Computed values

PBE predicts that Cᵢ⁰ in trigonal Ti₃CN₂ in P3̄m1 (24-atom cell) has a density of states within about 0.4 eV of the Fermi level of 0.364 states/eV per atom.
PBE gives V_W⁰ in cubic WO₃ (32-atom cell, O-rich) (remark: doubtful) a formation energy of 9.72 eV.
MEAM (force field) predicts that the (110) surface of Ti in Fm-3m (10.0 Å film) has a surface energy of 2.27 J/m². When Ti (phase not stated) is measured, the mean surface energy is 1.69 J/m² (at melting point).
PBE gives tetragonal Lu₂Si₄TaNbO₁₆ in P4̄m2 a formation energy of -2.94 eV per atom.
PBE gives monoclinic yttrium scandium indium nitride (Y₉ScIn₂N₁₂) in C2/m a volume of 14.2 Å³ per atom.
PBEsol gives V_K⁰ in orthorhombic potassium nickel fluoride (K₂NiF₄) in Fmmm (28-atom cell) a mean outward shift of the defect site's first shell of neighbours of 0.093 Å and a largest shift of a host atom of 0.162 Å.
PBE gives the (1 1 0) surface of zincblende ZnSe in F4̄3m (6.0 Å film) (remark: doubtful: it includes the strain energy of another functional's geometry) a surface energy of 0.34 J/m². In the lab, the (110) surface of ZnSe (F-43m) shows a surface energy of 0.6 J/m² ((110) face, fracture energy, fracture experiments).
PBEsol gives the (110) surface of Fe2PtNi in Pmmm (4.2 Å film) a spin polarisation near the Fermi level of -65.41 % and a largest spin moment on one atom of 2.882 μB.
PBE gives Al substituting for Si (site 1 of 5) in SnSi5C6 in P3m1 (1 in 15) (remark: doubtful) a net spin moment of the cell of 0.251 μB and a largest spin moment on one atom of 0.037 μB.
r2SCAN+D3(BJ) gives the (11-20) surface of Zn2SeTe in P3m1 (6.3 Å film) (remark: doubtful: it includes the strain energy of another functional's geometry) a surface energy of 0.43 J/m².
LDA predicts that a (0001) slab of tantalum silicide (TaSi₂) (about 9 Å thick, with Al for the outermost Si) has a work function of 4.12 eV.
PBE gives a neutral Te-on-Bi antisite in a sheet of BiSbTe3 (20-atom cell) (remark: doubtful) a work function of 4.76 eV.
MACE-MPA-0+D3(BJ) (machine-learned potential) predicts that Cs2H4AsPO8 in Pm (remark: doubtful: the cell and its end members may not have kept one structure) has an energy of mixing from CsH2PO4 and CsH2AsO4 in the P21/m structure of 0.955 meV/atom.
PBEsol gives the (101̄0) surface of trigonal niobium carbide (Nb₂C) in P3̄m1 (10.8 Å film) a mean distance to the nearest neighbour of 2.145 Å, a distance between the film's outermost nuclei of 9.383 Å and a shortest distance between two atoms of 2.089 Å.
PBEsol predicts that a sheet of HfZr3Se4Te3S has a mean distance to the nearest neighbour of 2.666 Å, a height between the outermost atoms of 3.444 Å, a lattice constant a of 7.541 Å, a lattice constant b of 13.05 Å, a mean distance from Hf to its 6 nearest neighbours of 2.704 Å and a mean distance from Zr to its 6 nearest neighbours of 2.743 Å.
HSE06@PBE predicts that a neutral B interstitial in BN in P-6m2 (under -3% of biaxial strain in the (0001) plane, 36-atom cell) (remark: doubtful) has a calculated widest gap near the Fermi level of 1.895 eV. Measurements on undoped BN (P-6m2) find an optical gap of 6.04 eV (deep-UV cryogenic micro-photoluminescence of the exciton).